Within PBE, SrPtSi(001) surface [P2_13] (13.1 Å slab) is found to have a surface formation energy of 1.1 J m⁻².

ordered Ba0.5Sr0.5F2 [R-3m] was studied in PBE (remark: doubtful), where its mh* (harmonic average over directions) equals 3.917 mₑ.

A cadmium-for-gallium substitution in zinc-blende GaSb (with 12.5% cadmium) was studied in rSCAN, where its calculated energy gap between occupied and unoccupied states equals 0.000 eV.

wolframite-type ScNbO4 [P2/c] was studied in PBEsol0, where its calculated energy gap equals 5.8 eV. Experiment gives it a band gap of 4.8 eV (monoclinic wolframite-type, powder, UV-vis diffuse reflectance).

A nitrogen-for-oxygen substitution (next to 2 Al and 1 Sc) in GaScAl2O6 [Imm2] (substitution level 1/24) was studied in r2SCAN, where its total spin magnetic moment of the cell equals 1 Bohr magnetons and its largest atomic spin magnetic moment equals 0.565 Bohr magnetons.

Within PET-OMAD-S (machine-learned potential), the (010) surface of InGa3As3Sb [Cm] (8.3 Å film) is found to have a surface formation energy of 0.5 J m⁻².

Within PBE, a neutral arsenic interstitial in ordered Ga0.8Al0.2As [Cm] (cell size N_atoms = 30) is found to have a maximum host-atom displacement of 1.261 Å.

Within r2SCAN, an antimony-for-tin substitution in SnSi5Ge6 [C2] (substitution level 1/4) is found to have a ΔE_sub of 0.7 eV.

TiTaO4(110) surface [I4_1md] (4.8 Å slab) was studied in PBE, where its electron work function equals 4.1 eV.

The (100) surface of La4N2S3 [Pnnm] (6.8 Å film) was studied in LDA (remark: doubtful: the cells may differ in a second way, such as a distortion that only some of them made, so their differences needn't come from the stated change), where its calculated direct gap Eg,dir equals 1.810 eV.

Mg3Ag13 [P4mm] was studied in PBEsol, where its cell parameter a equals 4.064 Å and its lattice parameter c equals 16.31 Å.

A palladium-for-cobalt substitution in RhCo [P-6m2] (with 12.5% palladium) was studied in PBE, where its cell parameter a equals 2.670 Å, its lattice parameter c equals 4.252 Å, its average distance from the dopant site to its 12 nearest neighbors equals 2.689 Å and its volume change per atom equals 2.022 %.